First-principles data

## Bi2 Se1 Te2 (R3m), nanosheet, 2 layers
DFT (LDA) results
energy of cleavage: 0.34 J/m²

## alpha-quartz BeF2(0001) slab, 5.2 Å film
DFT (LDA) results
conduction band minimum below the vacuum level: 2.72 eV

## Ge5HfN8 (I-4), Al substituting for Ge (site 2 of 2), 1 in 10
DFT (r2SCAN) results
cell spin magnetic moment: 0.999 Bohr magnetons
largest on-site spin moment: 0.070 Bohr magnetons

## CsRbTiF6 (P3m1), (11-20) surface, 6.0 Å film
DFT-PBEsol results
computed band-gap energy: 5.03 eV

## ordered Sn0.5Si0.5C (P3m1)
DFT-PBE results
remark: without LO-TO splitting
top zone-centre optical mode: 826 cm-1

## Nb1 O5 Ta1 (Pmn2_1)
DFT-PBE results
ΔEf: -2.78 eV/atom

## In1 Sn1(110) slab (P4/mmm), 9.4 Å film
DFT (LDA) results
vacuum work function: 4.17 eV

## Au2AlGa3 (Pn-3m)
DFT (r2SCAN) results
ΔEf: -0.29 eV/atom

## B1 Cr1, thin film exposing the (001) face, about 7 Å thick
DFT-PBEsol results
remark: doubtful
computed band-gap energy: 0.00 eV

## TaPbS2 (P63/mmc), (11-20) surface, 4.9 Å film
DFT-PBE results
remark: doubtful
electronic DOS in a window of about ±0.2 eV centered on the Fermi energy: 0.363 states/eV per atom

## Cu2 O1(111) slab (Pn-3m), 4.9 Å film
LDA+U results
conduction band minimum below the vacuum level: 4.77 eV
lab value: Cu2 O1 (cuprite, Pn-3m): electron affinity = 3.1 eV (300 K, approximate value)

## Ga2AlP3 (Imm2), (010) surface, 11.7 Å film
DFT-PBE results
ionization energy: 5.51 eV

## defect chalcopyrite ZnGa2S4 (I-4), neutral Ga-site vacancy (V_Ga) (site 2 of 2), 35-atom cell, from the pure elements
MACE-MPA-0 (machine-learned potential) results
defect formation energy: 5.35 eV

## ordered AlAs0.75P0.25 (P-43m)
DFT-PBE results
volume: 22.9 Å3/atom

## Bi1 Sb1 Se1 Te2, substitutional As impurity at the Te site (As_Te) (next to 2 Bi and 1 Sb) in a sheet, 1 in 8
hybrid DFT (HSE06) results
remark: doubtful: the moment doesn't fit the electron count, so bands are partly filled on this k-mesh
computed largest eigenvalue gap in the neighborhood of the Fermi level: 0.941 eV
computed energy of the lowest unoccupied state relative to the highest occupied state: 0.000 eV
cell spin magnetic moment: 0.501 Bohr magnetons
largest on-site spin moment: 0.098 Bohr magnetons

## ordered In0.5Ga0.5N(010) slab (Cm), 8.5 Å film
DFT (r2SCAN) results
remark: doubtful: it includes the strain energy of another functional's geometry
γ_surf: 1.55 J/m²

## zinc-blende CdSe (F-43m), (110) surface, 11.0 Å film
DFT-PBE results
conduction band minimum below the vacuum level: 4.49 eV
lab value: CdSe (P63mc): electron affinity = 4.95 eV (approximate value)

## N1 W1(10-10) slab (P6_3mc), 7.5 Å film
DFT-PBE results
vacuum work function: 4.39 eV
lab value: N1 W1 (phase not stated): work function = 5 eV

## Co3 Fe1 Mn1 Ni3 (R-3m), neutral Fe-on-Co antisite defect (Fe_Co), 32-atom cell
DFT-PBEsol results
electronic DOS in a window of about ±0.4 eV centered on the Fermi energy: 1.107 states/eV per atom
DOS spin polarization near EF: -22.64 %
cell spin magnetic moment: 48.92 Bohr magnetons
largest on-site spin moment: 2.774 Bohr magnetons

## Mg2CdZnO4 (R-3m), neutral Cd vacancy, 32-atom cell
DFT-PBEsol results
cell spin magnetic moment: 1.993 Bohr magnetons
largest on-site spin moment: 0.146 Bohr magnetons

## Br1 Cd1 Cl5 Cs2 Pb1 (Pmmm)
DFT (r2SCAN) results
hole eff. mass (directional harmonic avg.): 0.281 m₀

## Ba3Sr (Fm-3m)
DFT-PBE results
electronic DOS in a window of about ±0.2 eV centered on the Fermi energy: 1.433 states/eV per atom
mean carrier speed at the Fermi energy: 2.680 10⁵ m/s

## fergusonite LaNbO4 (C2/c)
DFT-PBEsol results
compression modulus: 127 GPa
lab value: bulk modulus = 111 GPa (high-pressure study to 3.3 GPa)

## HfZrO4 (P21/m)
DFT-PBEsol results
remark: doubtful: it includes the strain energy of another functional's geometry
ΔEf: -3.58 eV/atom

## ZrMoS3Te (P3m1), neutral Zr-on-Mo antisite, 24-atom cell
PBE+D3(BJ) results
remark: doubtful: the average over energy may be far from the value at the Fermi level itself, and can even change the other way
electronic DOS in a window of about ±0.4 eV centered on the Fermi energy: 0.635 states/eV per atom

## MoReSe4 (Cm), sheet, 2 layers
PBE+D3(BJ) results
average distance from each atom to its closest neighbor: 2.512 Å
thickness between the outermost atoms: 9.981 Å
average spacing between adjacent layers: 6.407 Å

## HfN (P63/mmc)
DFT-PBE results
ΔEf: -1.70 eV/atom
lab value: HfN (Fm-3m): formation enthalpy = -369.3 kJ/mol (298 K)

## Si1 Sr1(100) slab (Cmcm), 4.7 Å film
DFT (LDA) results
electronic DOS in a window of about ±0.2 eV centered on the Fermi energy: 1.250 states/eV per atom

## Hf3ZrS4Se4 (P3m1)
PBE+D3(BJ) results
lattice parameter a: 7.329 Å
unit-cell edge length c: 5.914 Å
ρ: 6.463 g/cc
average distance from each atom to its closest neighbor: 2.580 Å
average spacing between adjacent layers: 5.914 Å

## Al1 Ga1 N2 Sc3 Ta3 (Amm2)
DFT-PBEsol results
ρ: 8.748 g/cc
average distance from each atom to its closest neighbor: 2.289 Å
lattice parameter a: 8.565 Å
b-axis lattice constant: 3.254 Å
unit-cell edge length c: 10.93 Å
mean bond length at the Al site for 8-fold coordination: 2.833 Å

## ordered NbAs0.75P0.25 (C2)
DFT-PBE results
ΔH_mix relative to NbP (I41md) and NbAs (I41md): 10.84 meV/atom

## ordered CuIn0.5Al0.5O2 (P-3m1), neutral O-site vacancy (V_O) (next to 1 Cu), 32-atom cell, from the pure elements
DFT-PBEsol results
defect formation energy: 3.72 eV